Computed values

formula; symmetry; case; functional; remark; result; experiment
Ca3Ag3SbPAs; P-6; -0.5% biaxial strain in the (0001) plane; DFT-PBEsol; -; mean atomic volume 21.1 Å³/atom; -
ordered Si1.5Ge3.5C; Cm; -; PET-OMAD-S (machine-learned potential); -; "G_Hill 51.80 GPa; E_VRH 130.8 GPa; Poisson's ratio (Voigt–Reuss–Hill average) 0.263; calculated Vickers hardness (empirical relation) 7.823 GPa; polycrystalline longitudinal elastic wave velocity v_l 5.816 km s⁻¹; transverse acoustic velocity v_T in polycrystalline form 3.299 km s⁻¹"; -
TaHf3N4; R-3m; at 1.5 GPa; DFT (r2SCAN); -; mean atomic volume 11.3 Å³/atom; -
ordered Ga0.5Al0.5P; Pmc21; -; DFT-PBEsol; -; mean atomic volume 20.3 Å³/atom; -
V4AlS8; F-43m; +2.25% shear strain between [001] and [110]; DFT-PBE; -; "mean nearest-neighbor separation 2.291 angstrom; smallest first-neighbour distance of sulfur 2.268 angstrom; largest S–ligand distance in the first coordination shell 2.553 angstrom"; -
Hf2Ti2CrC5; R-3m; -; PET-OMat-S (machine-learned potential); -; mean atomic volume 10.8 Å³/atom; -
ordered Ca0.5Sr0.5HfO3; Amm2; -; MACE-MPA-0 (machine-learned potential); -; enthalpy of formation -3.48 eV per atom; -
ordered Sc0.5In0.5N; C2/m; +1.6% uniaxial strain along [001]; DFT-PBE; doubtful: the differences between the cells may be largely numerical noise or rounding; hole effective mass (harmonic mean over directions) 0.533 m_0; -
ordered Hf0.75Zr0.25; Pmm2; at 2 GPa; DFT-PBEsol; -; "N(E) within ~0.2 eV of E_F 0.817 states/eV per atom; ⟨v_F⟩ 3.275 10⁵ m/s"; -
Zn6S2Se3Te; Cm; -2.4% uniaxial strain along [010]; DFT-PBEsol; doubtful; hole effective mass (harmonic mean over directions) 0.460 m_0; -
NdFe3Ni2Zn; P63/mmc; -; DFT-PBE; -; "a 4.892 angstrom; unit cell dimension c 19.76 angstrom"; -
SnSiN2O; Cc; -; DFT-PBE; -; "G_Hill 49.40 GPa; E_VRH 121.2 GPa; Poisson's ratio (Voigt–Reuss–Hill average) 0.227; polycrystalline longitudinal elastic wave velocity v_l 5.808 km s⁻¹; transverse acoustic velocity v_T in polycrystalline form 3.452 km s⁻¹"; -
ordered Sn0.4Ge0.2Si0.4; Imm2; +2.4% uniaxial strain along [100], other dimensions held; DFT-PBEsol; -; computed E_gap 0.00 eV; -
TiGe; P63/mmc; -; DFT (r2SCAN); -; mean atomic volume 21.3 Å³/atom; -
Sn3SeTe2; C2/m; on the lattice of Ge3SeTe2; DFT (r2SCAN); -; N(E) within ~0.4 eV of E_F 0.156 states/eV per atom; -
ordered Zr0.5Ti0.5O2; Cmmm; -1.5% uniaxial strain along [001]; DFT (LDA); -; computed lowest direct band-gap energy E_dir 2.338 eV; unstrained Zr0.5Ti0.5O2 (alloy, Pbcn): band gap = 3.65 eV (diffuse reflectance at room temperature)